Calculated properties

At the GGA-PBEsol level, monoclinic zirconia [P2_1/c] shows a volume of 11.6 Å³ per atom. In experiments on ZrO2 (P21/c), the volume is 11.88 Å³/atom (diffraction).

According to PET-OMAD-S (machine-learned potential), trigonal Cd2 Hg2 S1 Se3 [P3m1] has a volume of 27.6 Å³ per atom.

According to PET-OMAD-S (machine-learned potential), orthorhombic Ge2 Pb1 Si5 [Pmm2] has a volume of 22.7 Å³ per atom.

At the GGA-PBEsol level, tetragonal magnesium scandium zirconium oxide MgSc2ZrO [P4/mmm] shows a volume of 17.4 Å³ per atom.

At the r²SCAN level, rhombohedral C4 Mg1 N8 Sn3 [R-3m] shows a volume of 14.7 Å³ per atom.

According to LDA, orthorhombic Se1 Sn6 Te1 [Pmm2] has a volume of 27.3 Å³ per atom.

At the GGA-PBEsol level, tetragonal cesium yttrium indium iodide Cs2YInI6 [P4/mmm] shows a volume of 47.4 Å³ per atom.

According to optPBE-vdW, InSbSe2 [P4/mmm] has a volume of 27.2 Å³ per atom.

According to r2SCAN+SOC, orthorhombic C2 Hf2 N1 Ta1 [Imm2] has a volume of 11.7 Å³ per atom.

According to GGA-PBEsol, palmierite-type Ba3Nb2O8 [R-3m] has a volume of 17.0 Å³ per atom. Experimentally, Ba3Nb2O8 (R-3m) has a volume of 17.29 Å³/atom (diffraction).

At the MACE-MPA-0 (machine-learned potential) level, Ti3RuZn2 [P4/mmm] (+1% uniaxial strain along [001]) shows a volume of 15.3 Å³ per atom.

At the r²SCAN level, tetragonal magnesium copper zinc oxide MgCuZn2O4 [I-42m] shows a volume of 11.8 Å³ per atom.

At the HSE level, hexagonal potassium yttrium oxide KYO2 [P6_3/mmc] (under 10 GPa) shows a volume of 14.6 Å³ per atom.

At the LDA level, η-AuSn4 [Ccce] shows a volume of 24.1 Å³ per atom. Experimentally, AuSn4 (Aea2) has a volume of 24.84 Å³/atom (diffraction).

At the optB86b-vdW level, Zr2Co2Li [Immm] (-3% uniaxial strain along [010]) shows a volume of 15.2 Å³ per atom.

At the GGA-PBEsol level, monoclinic Fe2 Ge2 Mg2 N1 [C2/m] (+1% (010) biaxial strain) shows a volume of 14.1 Å³ per atom.

According to r²SCAN, tetragonal scandium indium nitride Sc4In3N7 [I4/mmm] (under 12 GPa) has a volume of 11.4 Å³ per atom.

According to PET-MAD-S 1.6 (machine-learned potential), trigonal silver lanthanum arsenide Ag3LaAs2 [P-3m1] has a volume of 21.1 Å³ per atom.

At the r²SCAN level, hexagonal titanium cobalt germanide TiCoGe [P6_3mc] shows a volume of 13.8 Å³ per atom.

At the HISS level, hexagonal Nb-Cr-Pt compound NbCrPt6 [P-6m2] shows a volume of 15.2 Å³ per atom.

According to r²SCAN, tetragonal V-Nb-W-Ru compound VNbWRu3 [P4mm] has a volume of 14.7 Å³ per atom.

According to PET-OMat-S (machine-learned potential), orthorhombic Co-Ni-Pd compound CoNi4Pd3 [Cmmm] has a volume of 12.6 Å³ per atom.

At the r²SCAN level, orthorhombic francium potassium bromide Fr3KBr4 [Cmmm] shows a volume of 48.1 Å³ per atom.

At the r2SCAN+D3(BJ)-ATM level, trigonal Nb1 S1 Se7 Sn3 [P3m1] shows a volume of 25.0 Å³ per atom.